Simulation summary

| formula | space group | functional | volume per atom [A^3/atom] | experiment |
|---|---|---|---|---|
| pyrochlore AgTaO3 | Fd-3m | r2SCAN | 14 | AgTaO3 (R3c): volume = 12.10 Å³/atom (diffraction) |